First-principles data

At the M06-SX level, ordered Sn0.25Si0.75 in P-6m2 shows an electronic density of states near the Fermi level (within about 0.2 eV) of 0.064 states/eV per atom.
According to r2SCAN meta-GGA, YNiGe in P63/mmc (remark: doubtful: it relaxed to a cell whose proportions differ from the given one's by over 8%) has an electronic density of states near the Fermi level (within about 0.2 eV) of 0.930 states/eV per atom, a polycrystalline shear modulus in the Voigt-Reuss-Hill approximation of 37.95 GPa, a Hill-averaged Young's modulus of 101.2 GPa, a single-crystal elastic constant C11 of 186.2 GPa, a single-crystal elastic constant C12 of 98.63 GPa and a single-crystal elastic constant C13 of 86.16 GPa.
According to WC, B4AlN2As3 in R3m (remark: doubtful: it includes the strain energy of another functional's geometry) has an E_form of -0.30 eV/atom.
According to HSE06 hybrid DFT, ordered Sn0.25Si0.25Ge0.5 in Pmm2 (-1.6% uniaxial deformation along [100]) has a calculated Eg of 0.00 eV.
In experiments on unstrained Bi2Te2S (R-3m), the band gap is 0.22 eV (polycrystal, from the Seebeck coefficient against temperature). At the DFT-LDA level, tetradymite (Bi2Te2S) (-2% uniaxial deformation along [11-20]) shows a calculated smallest direct gap of 0.309 eV.
At the rVV10 level, PtZrHfTeS5 in Cm shows an electronic density of states near the Fermi level (within about 0.4 eV) of 0.357 states/eV per atom and a ΔE_mix vs. Cm HfZrPtS6 and Cm HfZrPtTe6 of 10.29 meV atom⁻¹.
According to DFT-LDA, Ta2ZrTiGe2 in I4mm has an electronic density of states near the Fermi level (within about 0.2 eV) of 0.537 states/eV per atom.
According to r²SCAN+SOC, V2HfTa3C6 in P4mm has an electronic density of states near the Fermi level (within about 0.4 eV) of 0.443 states/eV per atom.
At the r²SCAN+D3(BJ)-ATM level, CuIr2Y3 in P4/mmm (remark: doubtful) shows an electronic density of states near the Fermi level (within about 0.2 eV) of 0.491 states/eV per atom.
At the HSE06+D3(BJ) level, InOCl (indium oxychloride) in Pmmn shows a calculated Eg of 4.08 eV.
At the PBEsol+SOC level, AuNi4 in C2/m shows a magnetic moment per atom of 0.49 μB per atom.
According to HSE06 hybrid DFT, W2NbC2N in Amm2 has a frequency of the lowest Γ-point optical mode (negative values denote imaginary frequencies) of 202.1 1/cm.
At the r2SCAN meta-GGA level, Mo3W2Ru in P4/mmm shows a calculated Eg of 0.00 eV.
At the DFT-LDA level, GaAu2Hf in P4/mmm shows an electronic density of states near the Fermi level (within about 0.2 eV) of 0.663 states/eV per atom and an average Fermi velocity of 5.319 10⁵ m/s.
According to SevenNet-l3i5 (machine-learned potential), Li6OTe2 in Fm-3m has a longitudinal sound velocity vl (polycrystalline) of 3.648 km s⁻¹, a transverse wave speed cT in a polycrystalline solid of 2.012 km s⁻¹ and a ΘD (elastic) of 254.4 K.
According to HISS+SOC, HgCd3Mg2S6 in P3m1 has a calculated Eg of 2.30 eV.